Simulation summary

When Mg₄InGaAs₂N₈ in Pm is calculated with GGA-PBEsol, the calculated band gap is 1.81 eV. When Mg₄CuGa in I422 (+3% (100) biaxial strain) is calculated with PET-MAD-S 1.6 (machine-learned potential), the volume is 19.4 Å³ per atom. We ran MACE-MPA-0 (machine-learned potential) on wurtzite zinc telluride in P6₃mc and found that its volume is 29.9 Å³ per atom. As measured, ZnTe (P63mc) has a volume of 27.59 Å³/atom (diffraction). We ran GGA-PBEsol on FeCo₂Ni₅ in P2/m and found that its energy of mixing from Co3Ni5 and Fe3Ni5 in the P2/m structure is -1.727 meV/atom, its Poisson's ratio (Hill average) is 0.290, its longitudinal speed of sound in a polycrystal is 6.404 km/s, its transverse speed of sound in a polycrystal is 3.480 km/s and its elastic Debye temperature is 528.1 K. When Na₂ZrBr₆ in Fm-3m is calculated with GGA-PBEsol (remark: without LO-TO splitting), the top optical phonon is 231 cm⁻¹. When CdMoN₂ in P6₃/mmc is calculated with SevenNet-0 (machine-learned potential), the volume is 11.0 Å³ per atom. We ran HSE on Y₂ZrScSn₄ in Cm and found that its density of states within about 0.4 eV of the Fermi level is 0.381 states/eV per atom, its highest zone-centre vibration of the computed cell is 209.6 cm⁻¹ and its energy of mixing from YScSn2 and YZrSn2 in the Amm2 structure is -3.874 meV/atom. We ran PBEsol on HSE06 bands + SOC on Zn₂GeSiN₄ in I-4 and found that its electron mobility at 300 K (mean over directions) is 637.8 cm²/(V s), its electron mobility at 300 K (in the basal plane) is 641.2 cm²/(V s), its electron mobility at 300 K (along c) is 631.1 cm²/(V s), its electron mobility at 300 K (in the strained plane, on average) is 641.2 cm²/(V s), its electron mobility at 300 K (normal to the strained plane) is 631.1 cm²/(V s) and its hole mobility at 300 K (mean over directions) is 20.29 cm²/(V s). When NbCo₃Si₄ in R3 is calculated with LDA, the density of states within about 0.2 eV of the Fermi level is 0.839 states/eV per atom. When CaOBr in C2/m is calculated with optB88-vdW, the hole mass (harmonic mean over directions) is 1.246 m_e. We ran r²SCAN on YZr2Ni in P4mm and found that its density of states within about 0.2 eV of the Fermi level is 0.815 states/eV per atom, its mean Fermi velocity is 3.213 10⁵ m/s, its Drude plasma energy (mean over directions) is 3.503 eV, its Drude plasma energy (in the basal plane) is 3.791 eV, its Drude plasma energy (along c) is 2.842 eV and its resistivity times mean free path, ρλ (mean over directions) is 15.91 10⁻¹⁶ Ω m². We ran PBEsol+DMFT on NbWB₂ in Pmc2₁ and found that its largest lasting moment of a d shell in the paramagnet is 0.027 μB, its largest instantaneous moment of a d shell is 1.674 μB and its mass enhancement of the quasiparticles is 1.030.